DFT results

SCAN+rVV10 predicts that triclinic Pd₂CuPt₃Rh₃Ti₃ [P1̄] has a density of electronic states g(E) within roughly 0.4 eV on either side of the Fermi level of 0.501 states/eV per atom. DFT (PBEsol) gives Hf3TiAu4 [Fmm2] (remark: doubtful: two programs disagree under PBEsol) a density of electronic states g(E) within roughly 0.4 eV on either side of the Fermi level of 0.829 states/eV per atom, a largest local magnetic moment (spin contribution) of 1.114 μ_B and a mixing energy relative to TiAu and HfAu in the Pmma structure of -7.042 meV/atom. HSEsol predicts that a neutral C interstitial in Ba2Pd6SiP [R-3m] (30-atom cell) has a density of electronic states g(E) within roughly 0.4 eV on either side of the Fermi level of 0.253 states/eV per atom. DFT (r2SCAN) predicts that La substituting for Y in Y2MnIr4Si3 [P-4m2] (1 in 8) (remark: not the ground state) has a density of electronic states g(E) within roughly 0.4 eV on either side of the Fermi level of 0.487 states/eV per atom, an electron spin polarization in an energy window around EF of -6.05 %, a total magnetic moment per cell of 14.38 μ_B and a largest local magnetic moment (spin contribution) of 3.675 μ_B. HSEsol predicts that a neutral In antisite on the Ti site in rhombohedral In₂Ti₂N [R3̄m] (calculated in a cell of 35 atoms) has a density of electronic states g(E) within roughly 0.4 eV on either side of the Fermi level of 0.328 states/eV per atom. DFT (PBEsol) gives Ti4GaGe7 [C2] a density of electronic states g(E) within roughly 0.4 eV on either side of the Fermi level of 0.290 states/eV per atom. DFT (r2SCAN) gives Ga substituting for Au in monoclinic AuNbZr₆ [C2/m] (1/4 substitution) a density of electronic states g(E) within roughly 0.4 eV on either side of the Fermi level of 1.184 states/eV per atom. hybrid DFT (HSE06) gives a neutral missing Sc atom in monoclinic Hf₂ScYP₄ [P2/m] (calculated in a cell of 32 atoms) a density of electronic states g(E) within roughly 0.4 eV on either side of the Fermi level of 0.224 states/eV per atom. r2SCAN-L predicts that rhombohedral AlTi₂C [R3m] has a density of electronic states g(E) within roughly 0.4 eV on either side of the Fermi level of 0.432 states/eV per atom. DFT (PBEsol) predicts that Sb substituting for Sn in Ti3Sn [Pm-3m] (1 in 8) has a density of electronic states g(E) within roughly 0.4 eV on either side of the Fermi level of 1.461 states/eV per atom. DFT (r2SCAN) predicts that the neutral H interstitial in hexagonal Bi₂ZnSc₆ [P6̄2m] (calculated in a cell of 27 atoms) has a density of electronic states g(E) within roughly 0.4 eV on either side of the Fermi level of 1.087 states/eV per atom. DFT (r2SCAN) gives N substituting for O in cubic InPtBa₂O₆ [Fm3̄m] (1/24 substitution) a density of electronic states g(E) within roughly 0.4 eV on either side of the Fermi level of 0.546 states/eV per atom. Measurements on AlCo4Y (alloy, P6/mmm) find an ordered moment of 1 μB (for Co, 2 K, powder neutron diffraction). DFT (PBEsol) gives hexagonal AlCo₄Y [P6̄m2] a density of electronic states g(E) within roughly 0.4 eV on either side of the Fermi level of 1.108 states/eV per atom, an electron spin polarization in an energy window around EF of -51.19 % and a largest local magnetic moment (spin contribution) of 1.371 μ_B. DFT (PBEsol) gives the neutral C interstitial in tetragonal Al₂CuZr [P4/mmm] (calculated in a cell of 32 atoms) a density of electronic states g(E) within roughly 0.4 eV on either side of the Fermi level of 0.361 states/eV per atom. hybrid DFT (HSE06) predicts that W substituting for Bi in Sc5Bi3S [P63/mcm] (8.33% W) has a density of electronic states g(E) within roughly 0.4 eV on either side of the Fermi level of 0.497 states/eV per atom. DFT (r2SCAN) gives tetragonal ordered Sn₀.₅Ge₀.₅ [P4̄m2] a density of electronic states g(E) within roughly 0.4 eV on either side of the Fermi level of 0.096 states/eV per atom.